Simulation summary

Compound  Space group  System  Theory  Remark  Result  experiment
titanium orthosilicate  Pnc2  -  SevenNet-0+D3(BJ) (machine-learned potential)  -  B0 259 GPa  -
BaO₆SiTe  P-6c2  -  DFT-PBEsol  without LO-TO splitting  highest optical phonon frequency at Γ 789 cm-1  -
C₂NbZr  R3m  -  DFT-r2SCAN  -  frequency of the lowest Γ-point optical mode (negative values denote imaginary frequencies) 150.0 cm-1  -
Lu6TeS12  R-3  -  SevenNet-0 (machine-learned potential)  -  E_f -1.57 eV/atom  -
TiV4W  F-43m  -  TM  -  D(E) averaged from about 0.2 eV below to about 0.2 eV above EF 1.632 states/eV per atom  -
Au₄GaIn₂Sr₂Zn  C222  -  DFT-HSE06  -  atomic volume 23.6 Å³/atom  -
Cd₂SSe₃Zn₂  Amm2  -  PET-MAD-S 1.6 (machine-learned potential)  -  θD^el 232.5 K  -
In₄SSe₂Te  Pm  -  DFT (LDA)  -  direction-averaged hole mass mh (harmonic mean) 0.119 m0  -
Cu2ZnGeSeSTe2  Cm  on the lattice of Cu2ZnSiSeSTe2  DFT-r2SCAN  -  D(E) averaged from about 0.2 eV below to about 0.2 eV above EF 0.056 states/eV per atom  -
GaI₄NaRb₂  P2/m  pressure: 2 GPa  DFT-r2SCAN  -  frequency of the lowest Γ-point optical mode (negative values denote imaginary frequencies) 25.02 cm-1; relative permittivity εr (electronic contribution, averaged over directions) 3.738; directionally averaged long-wavelength refractive index 1.933  -
BeTe  F-43m  -2.25% uniaxial strain along [110]  DFT-r2SCAN  -  atomic volume 22.4 Å³/atom  -
LiZnP  F-43m  at 3 GPa  rSCAN  -  atomic volume 14.9 Å³/atom  LiZnP (F-43m) at ambient pressure: volume 16.08 Å³/atom (diffraction)
Al₂BGa₂P₅  R3m  -  mBJ  -  direction-averaged hole mass mh (harmonic mean) 0.359 m0  -
Na2SnZrSe4  P2/m  -  DFT (LDA)  -  E_f -1.15 eV/atom  -
AlGaMgS₂SeTe  P1  -1.6% (001) biaxial strain  DFT (LDA)  -  atomic volume 24.0 Å³/atom  -
ordered In₀.₅Ga₀.₅S  R3m  +1% uniaxial strain parallel to [0001]  r2SCAN+D3(BJ)  -  atomic volume 24.1 Å³/atom  -